Computed values

GLLB-SC predicts that MgZnO2 in P-4m2 has a computed E_gap of 4.3 eV. When Mg0.5Zn0.5O (alloy) is measured, the band gap is 4.5 eV (film).
HSE predicts that Ga2Se3 in Cm has a highest phonon frequency at q = 0 for the cell used in the calculation of 309.3 cm⁻¹.
optB86b-vdW predicts that Hf2ZrTi3Nb3Pd3 in Cmm2 has a density of states within about 0.4 eV of the Fermi energy of 0.990 states/eV per atom.
r²SCAN+D3(BJ) predicts that Zn3Ga3Te2SeI3 in P31m has a CBM effective mass of 0.16 m_0.
WC gives Ag2ZnSiO4 in Pc (+1% uniaxial strain along [001]) a cell volume per atom of 13 Å3/atom. Measurements on unstrained Ag2ZnSiO4 (Pc) find a volume of 12.98 Å³/atom (diffraction).
DFT-LDA predicts that MoRh2Al in P4/mmm has a density of states within about 0.2 eV of the Fermi energy of 0.376 states/eV per atom and a ⟨vF⟩ of 5.380 10⁵ m/s.
GGA-PBEsol predicts that Ta2NbCN2 in Ama2 (on the lattice of Ta2VCN2) has a resistivity ρ at 300 K of 20 uOhm cm.
PET-OMat-S (machine-learned potential) predicts that InAl3P4 in P3m1 has a cell volume per atom of 22 Å3/atom.
r²SCAN gives sinoite (Si2N2O) a bulk modulus of 137 GPa.
GGA-PBEsol gives BaPdSnSi2 in I4mm a bulk modulus of 81 GPa.
r²SCAN predicts that 4H-Au (started as P63/mmc) has a cell volume per atom of 18 Å3/atom. Experiment gives Au (Fm-3m) a volume of 16.88 Å³/atom (293 K, diffraction).
PET-MAD-S 1.6 (machine-learned potential) gives Pt4NbW3 in I4/mmm an elastic modulus C44 of 145.2 GPa, a Poisson's ratio (Hill) of 0.286, a longitudinal wave speed cL in a polycrystal of 4.821 km/s, a vt (polycrystal) of 2.640 km/s and a Debye temperature from elastic wave velocities of 351.6 K.